Computed values

DFT (PBEsol) gives MgCd<sub>2</sub>O<sub>3</sub> [Imm2] a mean atomic volume of 14.8 Å3/atom. GFN1-xTB (tight binding) gives SiGe [P3m1] (pressurized to 1 GPa) a mean atomic volume of 22.8 Å3/atom. MACE-MPA-0 (machine-learned potential) gives thiospinel CuTi2S4 [Fd-3m] (+1% biaxial strain in the (001) plane) a mean atomic volume of 18.2 Å3/atom. When unstrained CuTi2S4 (Fd-3m) is measured, the volume is 17.89 Å³/atom (293 K, diffraction). DFT (PBE) gives NbW [Pm-3m] a mean atomic volume of 17.0 Å3/atom. PET-MAD-S 1.6 (machine-learned potential) predicts that TiTaC2 [P63mc] has a mean atomic volume of 12.6 Å3/atom. PET-OMAD-S (machine-learned potential) predicts that potassium metaantimonate [Pnma] (biaxially strained by -2.4% in the (100) plane) has a mean atomic volume of 12.2 Å3/atom. Experiment gives unstrained KSbO3 (R-3) a volume of 15.11 Å³/atom (diffraction). DFT (PBE) predicts that CdHgZnS<sub>3</sub> [P3m1] has a mean atomic volume of 24.5 Å3/atom. PET-MAD-S 1.6 (machine-learned potential) predicts that In<sub>5</sub>N<sub>2</sub>Sb<sub>2</sub>As [C2] has a mean atomic volume of 24.3 Å3/atom. PET-OMat-S (machine-learned potential) gives Fe<sub>6</sub>PtNi [P4/mmm] (remark: doubtful: it relaxed to a cell whose proportions differ from the given one's by over 8%) a mean atomic volume of 12.3 Å3/atom. DFT (PBEsol) predicts that GeSc<sub>2</sub>Te<sub>4</sub> [Cccm] has a mean atomic volume of 27.9 Å3/atom. DFT (PBE) gives CoFe<sub>3</sub>B<sub>4</sub> [Pm] a mean atomic volume of 7.9 Å3/atom. DFT-LDA gives anatase-type stannic oxide [I4<sub>1</sub>/amd] a mean atomic volume of 13.3 Å3/atom. In the lab, SnO2 (P42/mnm) shows a volume of 11.97 Å³/atom (diffraction). r2SCAN meta-GGA predicts that SrPbSn<sub>2</sub>O<sub>6</sub> [Pmn2<sub>1</sub>] has a mean atomic volume of 13.4 Å3/atom. WC gives CuMgS<sub>2</sub> [C2/m] a mean atomic volume of 17.0 Å3/atom. DFT (PBE) gives SrZrN<sub>2</sub> [R-3m] (biaxially strained by -2.4% in the (0001) plane) a mean atomic volume of 14.1 Å3/atom. SCAN gives Mo<sub>12</sub>Pt<sub>2</sub>AgAl [P2/m] a mean atomic volume of 15.3 Å3/atom.